hcp Ni (P63/mmc), (10-10) surface, 17.2 Å film | DFT (PBE) | DOS within ~0.2 eV of E<sub>F</sub> 2.017 states/eV per atom | electron spin polarization in an energy window around E<sub>F</sub> -83.76 % | largest local spin magnetic moment μ<sub>spin</sub> 0.720 μ_B
Ti2Pd3 (Cmcm), (001) surface, 4.6 Å film | r2SCAN meta-GGA | WF 4.4 eV
Al<sub>3</sub>SSe<sub>2</sub>, 2D sheet | DFT-LDA | calculated energy gap 2.0 eV
BC<sub>2</sub>Sc<sub>2</sub> (I4/mmm) | r2SCAN meta-GGA | cell length a 3.341 angstrom | length of lattice vector c 10.67 angstrom [expt.: a = 3.326, c = 10.674 Å (diffraction)]
ordered In<sub>0.5</sub>Ga<sub>0.5</sub>S (P-6m2) | PBE+D3(BJ) | cell length a 3.735 angstrom | length of lattice vector c 15.76 angstrom
GaAlPSb (R3m), (11-20) surface, 6.2 Å film | DFT (PBE) | average nearest-neighbor distance 2.445 angstrom | slab thickness d between the centres of the outermost atoms 4.961 angstrom | shortest interatomic contact 2.349 angstrom
Pb2ZrTiO6 (P4mm), Bi substituting for Pb, 1 in 6 | DFT (PBEsol) (remark: doubtful) | total magnetic moment per cell 0.239 μ_B | largest local spin magnetic moment μ<sub>spin</sub> 0.052 μ_B
CoNiSi4 (P4/mmm) | DFT (PBE) | formation energy from the elements -0.4 eV atom⁻¹
CdCl2 (R-3m), sheet, 2 layers | HSE06@PBE | calculated lowest direct bandgap 5.024 eV [expt.: bulk CdCl2 (R-3m): band gap 6.4 eV (single crystal, near-normal-incidence reflectance)]
ordered In<sub>0.5</sub>Ga<sub>0.5</sub>P (R3m), Hg<sub>In</sub> (site 1 of 2), substitution level 1/8 | DFT (PBEsol) | energy of substitution 1.2 eV
Mg3Zn4O7 (R3m), neutral O vacancy (site 4 of 7), 42-atom cell | DFT (PBE) | calculated maximum bandgap in the neighbourhood of the Fermi energy 0.757 eV | calculated HOMO-LUMO gap 0.757 eV
MgZn3Se4 (Pm-3m) | optB88-vdW | cell volume per atom 20 Å³ per atom
CdPbTe<sub>2</sub> (R-3m), (11-20) face, 8.8 Å thick layer | DFT (PBEsol) | average nearest-neighbor distance 2.860 angstrom | slab thickness d between the centres of the outermost atoms 7.434 angstrom | shortest interatomic contact 2.786 angstrom
HfMgO<sub>5</sub>Ti (C2/m), Zr<sub>Hf</sub>, substitution level 1/6 | DFT (PBEsol) | cell length a 10.01 angstrom | unit cell dimension b 3.848 angstrom | length of lattice vector c 10.16 angstrom | mean dopant-site bond length (CN = 6) 2.085 angstrom | relative change in volume per atom 0.202 %
NiAs-type chromium monotelluride | DFT (PBEsol) | net spin moment 1.8 μB/atom [expt.: saturation moment per atom 1.2 μB]
BN (F-43m), (110) surface, 11.5 Å film | HSE06@PBE | calculated lowest direct bandgap 4.532 eV [expt.: BN (hexagonal (h-BN), P63/mmc): smallest direct gap 6.4 eV (film, 300 K, photocurrent spectroscopy)]